{"formula": "chalcopyrite CdGeP2", "sg": "I-42d", "case": "temperature: 600, bands: hse06, carriers: electrons, doping: 19", "xc": "strained cells' levels (r2SCAN, without spin-orbit coupling)", "electron deformation potential [eV]": 7.7}
{"formula": "Bi4O7", "sg": "P-1, No. 2", "case": "(1-10) surface plane", "xc": "DFT-r2SCAN", "surface energy [J m-2]": 0.58}
{"formula": "Bi2K5Sb2", "sg": "C2/m, No. 12", "case": "(100) surface plane", "xc": "DFT-r2SCAN", "work function Φ [eV]": 2.08}
{"formula": "HfPt3", "sg": "Pmmn", "xc": "DFT-r2SCAN", "λ × mean-squared phonon energy [meV²]": 34.1, "logarithmic average phonon frequency ω_log in r2SCAN [meV]": 12.6}
{"formula": "CFC-12", "sg": "Fdd2, No. 43", "case": "(011) surface plane", "xc": "r2SCAN+rVV10", "surface energy [J m-2]": 0.10}
{"formula": "copper phosphate", "sg": "P-1, No. 2", "xc": "r2SCAN+U", "maximum atomic magnetic moment μ_max [μB]": 0.75, "magnetic polarization J [T]": 0.00, "min(E_non-FM) − EFM [meV per magnetic atom]": -9, "measured": "ordered moment 0.68 μB (for Cu)"}
{"formula": "In4Ba5Sb6", "sg": "Pmmn, No. 59", "xc": "r2SCAN+rVV10", "splitting between the lowest and next conduction bands at the conduction band minimum [eV]": 0.02, "minimum splitting between the top two valence bands near the VBM [eV]": 0.34, "smallest principal effective mass of holes [m₀]": 0.41, "hole effective mass in the heaviest direction [m₀]": 0.63, "abs(Ev↑ − Ev↓) [eV]": 0.00, "separation ΔE between the top valence band and the next lower band at the hole band edge [eV]": 0.53}
{"formula": "AlCa2F7", "sg": "Pnma, No. 62", "xc": "DFT-r2SCAN", "crystal density [g/cm^3]": 3.12, "energy relative to competing phases [meV per atom]": 1, "cohesive energy Ec [eV per atom]": 5.48}
{"formula": "BiCa3I3", "sg": "Pm-3m, No. 221", "xc": "DFT-HSE06", "enthalpy of formation [eV per atom]": -1.52}
{"formula": "Zr2AsS", "sg": "R3m, No. 160", "xc": "DFT-r2SCAN", "rms electron velocity at the Fermi level [10⁵ m/s]": 3.98, "ħω_p,a [eV]": 3.06, "b-axis plasma frequency [eV]": 3.06, "intraband plasma frequency for c-axis polarisation [eV]": 4.40}
{"formula": "VCsN2", "sg": "Fd-3m, No. 227", "xc": "DFT-r2SCAN", "κL along the highest-κ direction at room temperature (r2SCAN, BTE) [W m-1 K-1]": 8.24}
{"formula": "SrP3", "sg": "C2/m, No. 12", "xc": "DFT-r2SCAN", "magnetic moment [μB per atom]": 0.00}